DFT results

Q: What does r²SCAN+rVV10 give for TlNb12Te16 in No. 8?
A: The formation energy is -0.56 eV atom⁻¹.

Task: estimate the r2SCAN result for LiLaTe2 in R-3m.
Answer: formation energy -1.60 eV atom⁻¹

Task: estimate the r2SCAN result for Y2Rh in No. 62 (non-spin-polarized).
Answer: formation energy -0.63 eV atom⁻¹

Q: What does r2SCAN give for Sr2CuGeSi2 in Fmmm?
A: The formation energy is -0.57 eV atom⁻¹.

Q: What does r2SCAN give for Mg2C in Fm-3m?
A: The formation energy is 0.16 eV atom⁻¹.

Q: What does r2SCAN give for MgNb2O6 in P42/mnm?
A: The formation energy is -2.96 eV atom⁻¹.
Experiment gives MgNb2O6 (Pbcn) a formation enthalpy of -2576 kJ/mol (powder, DSC heat of reaction of MgO with Nb2O5).

Q: What does r2SCAN give for cadmium thiogermanate in No. 9?
A: The formation energy is -0.70 eV atom⁻¹.

Task: estimate the r2SCAN result for Mo3Re2C in P4132.
Answer: formation energy 0.00 eV atom⁻¹

Task: estimate the r2SCAN result for BaPtTeO6 in No. 149.
Answer: formation energy -1.56 eV atom⁻¹

Task: estimate the r²SCAN+rVV10 result for BaAl2Se2S2 in No. 66.
Answer: formation energy -1.62 eV atom⁻¹

Task: estimate the r2SCAN result for β-NaFeO2-type magnesium silicon nitride.
Answer: formation energy -1.37 eV atom⁻¹

Task: estimate the r²SCAN+rVV10 result for mercury(II) hydroxide fluoride in No. 19.
Answer: formation energy -1.17 eV atom⁻¹

Task: estimate the r2SCAN result for ZnAlON in No. 33.
Answer: formation energy -1.70 eV atom⁻¹

Q: What does r2SCAN give for Y2AuGe in Amm2?
A: The formation energy is -0.99 eV atom⁻¹.

Q: What does r²SCAN+rVV10 give for In2SiTe6 in No. 15?
A: The formation energy is -0.16 eV atom⁻¹.

Q: What does r2SCAN give for mercury(II) oxide in No. 221?
A: The formation energy is 0.08 eV atom⁻¹.
In experiments on HgO (hexagonal), the formation enthalpy is -21.4 kcal/mol (red form).